When orthorhombic CuS is calculated with linear response in PBEsol, the electron-phonon coupling constant λ is 0.32.
We ran HSE06 on Hf1 O8 W2 (C2/c) and found that its calculated E_gap is 5.0 eV.
We ran HSE06 on β-BeO and found that its calculated E_gap is 9.1 eV. Experimentally, BeO (P63mc) has a band gap of 10.59 eV (ground-state structure, not zinc-blende; at Γ).
When LiNb2O5 (C2/m) is calculated with HSE06, the volume is 12 Å3/atom.
When B1 Ca2 N1 (Pnma) is calculated with r²SCAN, the density is 2.27 g/cm^3, the energy above the convex hull of competing phases is 33 meV per atom, the E_coh per atom is 4.59 eV/atom and the density of states at the Fermi energy is 0.36 per eV per atom.
When Hf2 In1 N1 (P6_3/mmc) (temperature: 300, mass of: N, mass: 56.0) is calculated with Boltzmann equation in the hybrid HSE06, with N's mass set to 56 (remark: without scattering by electrons; metallic, and in good metals electrons carry most of the heat; the lattice part leaves out scattering by electrons, so may be too high), the average κL at 300 K (HSE06 BTE, one element's mass modified) is 15.38 W/(m K), the largest eigenvalue of the κl tensor at 300 K (Peierls–Boltzmann equation, HSE06, mass of one species rescaled) is 18.51 W/(m K), the lowest directional κL at 300 K from the HSE06 phonon Boltzmann transport equation with one element's mass modified is 9.12 W/(m K), the κL,max/κL,min at 300 K (HSE06 phonon BTE, mass of one element altered) is 2.03, the average κL without isotope scattering at 300 K (HSE06 BTE, one element's mass modified) is 15.59 W/(m K) and the a-axis phonon thermal conductivity κph at T = 300 K from HSE06 Boltzmann transport with one element's mass artificially changed is 18.51 W/(m K).
We ran r²SCAN on the (110) facet of Mg1 Rh1 Sb1 (F-43m) and found that its work function is 4.2 eV.
We ran r²SCAN+rVV10 on alpha-Mg3Sb2 (temperature: 300) and found that its r2SCAN-BTE phonon thermal conductivity at 300 K, maximised over all directions is 1.60 W/(m K), its isotopically pure average lattice thermal conductivity at 300 K (r2SCAN, BTE) is 1.58 W/(m K), its τ_4ph⁻¹/τ_tot⁻¹ for heat-carrying modes (r2SCAN-BTE, T = 300 K) is 13.3 %, its phonon mean free path at which the normalized cumulative κL reaches 0.5 (BTE with r2SCAN, T = 300 K) is 7.7 nm, its κL along a at 300 K (BTE, r2SCAN) is 1.55 W/(m K) and its b-axis lattice thermal conductivity at 300 K from the Boltzmann transport equation with r2SCAN is 1.55 W/(m K). Experiment gives it a thermal conductivity of 1.55 W/(m K) (single crystal, in the basal plane, steady state below 300 K).
When Cs2NiO2 (I4/mmm) is calculated with r²SCAN+U, the max. atomic moment is 1.34 Bohr magnetons, the magnetisation μ0M is 0.00 T and the lowest energy among non-FM spin configurations, referenced to FM is -3 meV per magnetic atom.
When NaLiZnSe2 (P3m1) is calculated with r²SCAN, the density is 4.02 g/cm^3.
We ran HSE06 on Ga2 P1 Sb1 (I-42d) and found that its volume is 24 Å3/atom.
We ran rev-vdW-DF2 on Tm (R-3m) (remark: 4f levels left out) and found that its calculated E_gap is 0.0 eV. Measurements on Tm (P63/mmc) find a band gap of 0 eV (a metal, no gap).
We ran anisotropic Eliashberg theory in r²SCAN on Ca1 Sr1 Zn2 (Pmc2_1) and found that its anisotropic Migdal–Eliashberg critical temperature Tc (r²SCAN, SOC-corrected where applicable) is 0.2 K.
We ran r²SCAN on Ge1 In1 Ni2 (Pmmn) and found that its density is 8.26 g/cm^3, its energy above the convex hull of competing phases is 58 meV per atom, its E_coh per atom is 4.09 eV/atom and its density of states at the Fermi energy is 0.48 per eV per atom.
When As4 Ga4 S1 Zn1 (R3m) is calculated with r²SCAN, harmonic, the r2SCAN frequency of the lowest optical mode at Γ (negative values denote imaginary frequencies) is 45 cm^-1, the highest Γ-point phonon frequency without LO-TO splitting (r2SCAN) is 344 cm^-1, the lowest phonon frequency at cell-doubling wave vectors from r2SCAN (negative values denote imaginary modes) is 26 cm^-1, the largest imaginary phonon frequency (r2SCAN, given as negative, 0 if none) is 0 cm^-1, the maximum phonon frequency (r2SCAN) is 360 cm^-1 and the r²SCAN mean phonon frequency is 186 cm^-1.
We ran Boltzmann equation in r²SCAN+rVV10, with S's mass set to 79 on Ag1 In1 Mg1 S3 (Cm) (temperature: 300, grain: 20, mass of: S, mass: 79.0) and found that its wave-like tunneling fraction of the lattice thermal conductivity at 300 K from the Boltzmann transport equation in r2SCAN with the mass of one element altered is 6.17 %, its four-phonon scattering fraction for heat-carrying modes at 300 K from the Boltzmann transport equation with r2SCAN and an altered atomic mass for one element is 32.5 %, its mean free path Λ50 at which the normalized cumulative κ_lat reaches 0.5 (r²SCAN BTE, one element's mass modified, T = 300 K) is 22.0 nm, its lattice thermal conductivity along the a axis at 300 K from the Boltzmann transport equation in r2SCAN with the atomic mass of one element changed is 1.38 W/(m K), its b-direction κph at 300 K from the Peierls–Boltzmann equation at the r²SCAN level, with one element assigned a different atomic mass is 1.96 W/(m K) and its c-axis lattice thermal conductivity at 300 K from the Boltzmann transport equation in r2SCAN with the atomic mass of one element altered is 1.22 W/(m K).